compound & symmetry & system & measured & functional & remark & result \\
\hline
RbLiClBr & R3m & - & - & r2SCAN+D4 & doubtful & directional harmonic mean hole mass ⟨1/mh*⟩⁻¹ 1.489 m_0 \\
CsCl-type RuSi & Pm-3m & +1% biaxial strain in the (001) plane & - & RPBE & - & atomic volume 13 A^3/atom \\
tetragonal strontium iron tin oxide (SrFe2SnO6) & P4/mmm & - & - & HSE06 & - & total magnetic moment per atom 0.8 μB/atom \\
cubic RuAl2Co intermetallic & Fm-3m & at 10 GPa & - & AM05 & - & DOS within ~0.2 eV of EF 0.497 states/eV per atom; average vF 4.794 10⁵ m/s \\
trigonal lithium metathioborate & P3m1 & +2% uniaxial strain along [0001] & - & LDA & - & atomic volume 15 A^3/atom \\
zinc-blende ZnSe & - & - & band gap 2.7 eV (zincblende, 298 K) & GW (G₀W₀@PBE) & - & computed minimum direct band gap 1.847 eV \\
rhombohedral zinc metastannate & R32 & -1.2% biaxial strain in the (0001) plane & ZnSnO3 (phase not stated): band gap 3.5 eV (1e+20 carriers per cm³) & GLLB-SC & - & computed bandgap 2.8 eV \\
tetragonal lead cadmium telluride (PbCdTe2) & I4/mcm & at 1.5 GPa & - & r²SCAN & - & atomic volume 30 A^3/atom \\
rhombohedral titanium tantalum oxide (TiTaO4) & R-3m & - & - & BLYP & - & computed bandgap 0.0 eV \\
hexagonal ordered Pt2Ge0.5Si0.5 & P-6m2 & - & - & PBE & - & theoretical density 15.66 g cm⁻³; average distance from each atom to its closest neighbor 2.550 Å; lattice parameter a 4.162 Å; c-axis lattice parameter 6.230 Å; mean first-shell distance ⟨R⟩ for the Pt site 2.812 Å \\
monoclinic ordered Sn0.0625Si0.4375Ge0.5 & Cm & +2.4% biaxial strain in the (100) plane, other dimensions held & - & PBE & doubtful: the gap is so narrow that the bands may be crossed or inverted & computed bandgap 0.1 eV \\
La2PtSi6 & Amm2 & - & - & PBE & doubtful: it includes the strain energy of another functional's geometry & heat of formation -0.5 eV per atom \\
rhombohedral antimony & R-3m & - & - & PBE+D3 & doubtful & DOS within ~0.4 eV of EF 0.161 states/eV per atom \\
cadmoselite (cadmium selenide) & - & - & volume 28.05 Å³/atom (diffraction) & LAK & - & atomic volume 30 A^3/atom \\
tetragonal PbSnO2Se & P4/mmm & - & - & PBE & - & heat of formation -0.8 eV per atom \\
monoclinic lithium zinc nitride & P2_1/c & - & LiZnN (F-43m): band gap 1.91 eV (at an unstated temperature) & HSE06@PBE & - & computed bandgap 1.3 eV \\